WC run on cubic LuZr3N4 [Pm-3m] finished: average DOS within approximately ±0.2 eV of the Fermi level = 0.273 states/eV per atom
BEEF-vdW run on YLuH4S4Cl2 [Pm] finished: cell volume per atom = 19 Å³/atom
HSE06 run on SrAl2SiSn [P3m1] finished: cell volume per atom = 25 Å³/atom
SCAN+rVV10 run on tetragonal Pd3In2 [I4/mmm], fixed Pd3Al2 cell finished: average DOS within approximately ±0.2 eV of the Fermi level = 0.300 states/eV per atom
PBEsol run on YbMn2Sb2 [P-3m1] finished: max. atomic spin moment m_s = 3.545 Bohr magnetons; vs expt.: ordered moment 3.6 μB (for Mn, give or take 0.1, by neutron diffraction)
HISS run on inverse Heusler Mn2RuSn finished: calculated VBM–CBM gap = 0.0 eV
PBEsol run on tetragonal RbMgAgTe2 [I-4m2] finished: bulk modulus B_0 = 23 GPa
r2SCAN+D3(BJ) run on Ba4Se3Te [I4/mmm], +1% uniaxial strain along [110] finished: static dielectric constant = 13
r²SCAN run on monoclinic Be2ZnSe3 [Cc] finished: E_f = -0.9 eV atom⁻¹
r²SCAN run on tetragonal MgLu2SiO6 [I4/m] finished: ρ = 8.346 g/cm3, average nearest-neighbor distance ⟨d_NN⟩ = 1.889 Å, unit-cell parameter a = 5.184 Å, c = 7.379 Å, ⟨d_NN⟩ (Lu site, 12-fold coordination) = 2.616 Å
r2SCAN+D3(BJ)-ATM run on cubic CaAgAuIn [F-43m] finished: cell volume per atom = 21 Å³/atom
PBEsol run on Al3P2N [P-4m2] finished: calculated VBM–CBM gap = 1.4 eV
HISS run on tetragonal Ta3Nb3Ru2 [I4mm] finished: calculated VBM–CBM gap = 0.0 eV
WC run on tetragonal Sr2CrTaO6 [I4/m] (remark: not the ground state; doubtful: it includes the strain energy of another functional's geometry) finished: E_f = -2.9 eV atom⁻¹
PET-OMAD-S (machine-learned potential) run on tetragonal LaRh2Si2N [I4/mmm] finished: c44 = 63.78 GPa, ν_H = 0.319, speed of sound (longitudinal, polycrystalline) = 6.001 km s⁻¹, speed of sound (shear waves, polycrystal) = 3.094 km s⁻¹, elastic Debye temperature θ_D = 413.2 K
r²SCAN run on AgIn2 [Fm-3m] finished: ρ = 7.733 g/cm3, average nearest-neighbor distance ⟨d_NN⟩ = 2.866 Å, unit-cell parameter a = 6.618 Å, ⟨d_NN⟩ (Ag site, 8-fold coordination) = 2.866 Å